How well do first-principles methods describe C6H5FN2O4 (Pc)?

### Volume
| source | value | notes |
|---|---|---|
| r²SCAN+rVV10 | 10.73 Å³/atom | calculated |
| measured | 10.93 Å³/atom | 298 K, diffraction |